First-principles data

We ran r2SCAN+D4 on Br1 Lu1 Te1 (P2₁/m) and found that its volume is 34.3 Å³ per atom. When B2 O6 Rb1 Ta1 (R3̄m) is calculated with r2SCAN, the volume is 13.2 Å³ per atom. We ran r2SCAN on Bi1 Cu1 S2 (P3m1) and found that its volume is 21.6 Å³ per atom. In experiments on Bi1 Cu1 S2 (Pnma), the volume is 21.85 Å³/atom (diffraction). We ran LDA on Ca3Mg4Si4 (Immm) and found that its volume is 20.7 Å³ per atom. We ran r2SCAN on orthorhombic aluminium tungstate and found that its volume is 15.4 Å³ per atom. We ran r2SCAN on zirconium silicon telluride (ZrSiTe) (P4/nmm) and found that its volume is 23.3 Å³ per atom. Experimentally, it has a volume of 21.66 Å³/atom (295 K, diffraction). We ran r2SCAN on CrTh2N3 (Immm) and found that its volume is 14.6 Å³ per atom. When Pr2FeCoSi6 (Cm) is calculated with r2SCAN, the volume is 16.5 Å³ per atom. When Cd1 Cs2 Pt3 Tl4 (P6/mmm) is calculated with r2SCAN, the volume is 39.4 Å³ per atom. When Pd13 Tl3 (Im3̄m) is calculated with r2SCAN, the volume is 16.1 Å³ per atom. When As4 Ba1 Ce2 Na2 (R3̄m) is calculated with r2SCAN+rVV10, the volume is 27.7 Å³ per atom. We ran r2SCAN+rVV10 on Ba2 Pd1 (R3̄m) and found that its volume is 44.7 Å³ per atom. We ran PBE on RbBa4Au5 (Cmcm) and found that its volume is 35.1 Å³ per atom. We ran r2SCAN on P-phase sodium metaniobate and found that its volume is 11.9 Å³ per atom. In the lab, NaNbO3 (Pbcm) shows a volume of 11.89 Å³/atom (diffraction). When Ba1 Ir2 (P6/mmm) is calculated with PBE, the volume is 26.2 Å³ per atom. We ran r2SCAN on Mg1 Sb4 Sc2 Zr1 (I4/mmm) and found that its volume is 25.7 Å³ per atom. When B6 Hf2 Zr1 (P6/mmm) is calculated with r2SCAN, the volume is 10.0 Å³ per atom. When fluorite-type SrCl2 (Fm-3m) is calculated with r2SCAN+rVV10, the volume is 28.0 Å³ per atom. As measured, it has a volume of 28.30 Å³/atom (diffraction). We ran r2SCAN on Pd2GaAl (P21) and found that its volume is 14.6 Å³ per atom. We ran BEEF-vdW on F2 Li1 Na3 O4 Sc2 (P3m1) and found that its volume is 11.7 Å³ per atom. We ran r2SCAN on Cd1 Cu1 Hf2 (P4mm) and found that its volume is 19.0 Å³ per atom. We ran r2SCAN+rVV10 on Mo1 Se6 W2 (Cmcm) and found that its volume is 20.7 Å³ per atom. We ran r2SCAN+rVV10 on Ru2 Si2 Th1 (I4/mmm) and found that its volume is 17.1 Å³ per atom. When As2 Mg1 O6 (P3̄1m) is calculated with PBEsol, the volume is 10.1 Å³ per atom. We ran r2SCAN on RhPtGe (Pnma) and found that its volume is 15.9 Å³ per atom. When Zr5Al4 (P63/mcm) is calculated with r2SCAN, the volume is 19.9 Å³ per atom. We ran LDA on Cr4 Ge3 V1 (I4/mcm) and found that its volume is 12.2 Å³ per atom. We ran r2SCAN+rVV10 on alpha-BaCu₂S₂ and found that its volume is 18.9 Å³ per atom. As measured, it has a volume of 19.51 Å³/atom (diffraction). We ran r2SCAN on half-Heusler NdNiBi and found that its volume is 23.9 Å³ per atom. When bismuth(III) chloride (BiCl₃) (Fddd) is calculated with r2SCAN+rVV10, the volume is 31.6 Å³ per atom. When BiCl3 (Pna21) is measured, the volume is 27.58 Å³/atom (diffraction). When cerium(III) nitride (CeN) (Fm3̄m) is calculated with PBE, the volume is 16.1 Å³ per atom. Experiment gives it a volume of 15.73 Å³/atom (diffraction). We ran r2SCAN on Ag1 Ba1 F1 S1 (Cmme) and found that its volume is 22.3 Å³ per atom.